zinc-blende mercuric telluride, 2 GPa; GGA-PBEsol; cell volume per atom 33 Å³ per atom [experiment: HgTe (F-43m) at ambient pressure: volume = 33.85 Å³/atom (diffraction)]
ordered AlAs0.5P0.5 (P-4m2); r²SCAN; cell volume per atom 22 Å³ per atom
Heusler AlRu2Ti (Fm-3m); GGA-PBEsol; cell volume per atom 14 Å³ per atom
pyrite-type gold diantimonide; GGA-PBE; cell volume per atom 26 Å³ per atom [experiment: volume = 24.60 Å³/atom (diffraction)]
NaSe2Y (R-3m), ε_biax = -0.8% in the (0001) plane; PET-OMAD-S (machine-learned potential); cell volume per atom 25 Å³ per atom
C (Fd-3m); GGA-PBEsol; cell volume per atom 6 Å³ per atom [experiment: volume = 5.67 Å³/atom (323 K, diffraction)]
GaAl2PAs2 (Cm); GGA-PBE; cell volume per atom 23 Å³ per atom
fluorite-type cobalt disilicide (Fm-3m), 8 GPa; GFN1-xTB (tight binding); cell volume per atom 13 Å³ per atom [experiment: CoSi2 (Fm-3m) at ambient pressure: volume = 12.87 Å³/atom (diffraction)]